First-principles data

Co₃Fe₃Pd₂ (space group #99) by EAM (force field) -> Hill shear modulus 52.77 GPa, aggregate Young's modulus Y (VRH) 144.4 GPa, C11 222.4 GPa, C12 155.8 GPa, C13 173.2 GPa, C33 192.4 GPa
B₄HfZr (space group #191), (101̄0) biaxial strain, ε = -2% by r²SCAN+D3(BJ)-ATM -> cell volume per atom 9.7 Å³ per atom
AgAl₄Cu₃O₈ (space group #166) by mTASK -> computed minimum direct band gap 2.460 eV
Co₃Ga₆Ni₂Rh (space group #139), (110) biaxial strain, ε = -3% by hybrid DFT (HSE06) -> density of states within about 0.4 eV of the Fermi energy 0.205 states/eV per atom, electron spin polarization in an energy window around E_F 6.18 %, largest on-site spin moment 1.560 Bohr magnetons
Au8Ag3 (space group C2/m) by hybrid DFT (HSE06) -> computed band gap 0.00 eV
KLuTe₂ (space group #194) by hybrid DFT (HSE06) -> computed minimum direct band gap 3.008 eV, Hill shear modulus 18.32 GPa, aggregate Young's modulus Y (VRH) 45.67 GPa, C11 58.18 GPa, C12 18.61 GPa, C13 16.27 GPa
Ba2Cu2Cd2Te5 (space group P1) by PET-OMAD-S (machine-learned potential) -> cell volume per atom 30.5 Å³ per atom
Ba₂MnO₂SSeZn (space group #156) by SOGGA -> largest on-site spin moment 4.256 Bohr magnetons
AgF₆Na₂Tl (space group #146), (112̄0) biaxial strain, ε = -2% by DFT (r2SCAN) -> computed minimum direct band gap 1.153 eV
MoO₃ (space group #63), (100) biaxial strain, ε = +0.8% by DFT (r2SCAN) -> computed minimum direct band gap 1.221 eV; vs expt.: MoO3 (orthorhombic alpha-MoO3, Pnma): smallest direct gap 3.2 eV (nanostructure, diffuse reflectance spectroscopy)
PtSe₂Te₂Zr (space group #164) by vdW-DF-cx (remark: doubtful: it includes the strain energy of another functional's geometry) -> heat of formation -0.60 eV per atom
HfS₂ (space group #166) by DFT (LDA) -> C33 42.63 GPa, C44 5.88 GPa, Poisson's ratio (Voigt–Reuss–Hill average) 0.262
CoPt₂ (space group #139), (001) biaxial strain, ε = +2% by DFT (PBEsol) (remark: doubtful) -> energy relative to the unstrained structure 12.70 meV per atom
C₃S₈ (space group #2), at p = 2 GPa by HISS -> computed minimum direct band gap 2.849 eV
AlMn₂Ti (space group #123) by rSCAN (remark: doubtful) -> density of states within about 0.2 eV of the Fermi energy 0.421 states/eV per atom, ⟨v_F⟩ 2.908 10⁵ m/s, electron spin polarization in an energy window around E_F -44.25 %, largest on-site spin moment 2.196 Bohr magnetons
CuSnCl3 (space group Pm) by hybrid DFT (HSE06) -> cell volume per atom 29.5 Å³ per atom